{"formula": "Co₄Ni₃Pt₃", "sg": "Cmmm", "xc": "EAM (force field)", "average volume per atom [Å^3/atom]": 11.9}
{"formula": "Hf₂Bi₃Sb₃", "sg": "Cm", "xc": "HISS", "average volume per atom [Å^3/atom]": 25.9}
{"formula": "antifluorite lithium oxide", "xc": "MACE-MPA-0 (machine-learned potential)", "average volume per atom [Å^3/atom]": 8.4, "observed": "volume 8.19 Å³/atom (diffraction)"}
{"formula": "Pb₈Se₅STe₂", "sg": "F222", "xc": "HSE06", "average volume per atom [Å^3/atom]": 30.3}
{"formula": "Sc₂TeSeCl₂", "sg": "C2/c", "xc": "PET-MAD-S 1.6+D3(BJ) (machine-learned potential)", "average volume per atom [Å^3/atom]": 26.7}
{"formula": "La₂Pd₂ZnSn", "sg": "Pmc2₁", "xc": "HSEsol", "average volume per atom [Å^3/atom]": 22.3}
{"formula": "LaPt₂Ge", "sg": "Pnma", "xc": "PET-OMAD-S (machine-learned potential)", "average volume per atom [Å^3/atom]": 19.4}
{"formula": "ordered Si₀.₈₇₅Ge₀.₁₂₅", "sg": "Cm", "xc": "GFN1-xTB (tight binding)", "average volume per atom [Å^3/atom]": 22.3}
{"formula": "dicobalt germanide", "sg": "P4/nmm", "xc": "r2SCAN", "average volume per atom [Å^3/atom]": 12.3}
{"formula": "Ti₆SnPb", "sg": "F4₁32", "xc": "SevenNet-0 (machine-learned potential)", "average volume per atom [Å^3/atom]": 18.2}
{"formula": "Rb₂K₂LiAgAs₂", "sg": "P1̄", "xc": "PBEsol", "average volume per atom [Å^3/atom]": 30.7}
{"formula": "Sr4PSbCl2", "sg": "P2/m", "xc": "HSE06", "average volume per atom [Å^3/atom]": 32.8}
{"formula": "Rb₂TcBr₂I₄", "sg": "C2/m", "xc": "PBEsol", "average volume per atom [Å^3/atom]": 34.8}
{"formula": "In3AlN2AsP", "sg": "P1", "xc": "PET-OMat-S (machine-learned potential)", "average volume per atom [Å^3/atom]": 22.1}
{"formula": "Cu₄ZnAl", "sg": "C2/m", "xc": "MACE-MPA-0 (machine-learned potential)", "average volume per atom [Å^3/atom]": 12.7}
{"formula": "Ta₂MoS₅Se", "sg": "Cm", "xc": "r2SCAN+D3(BJ)-ATM", "average volume per atom [Å^3/atom]": 19.5}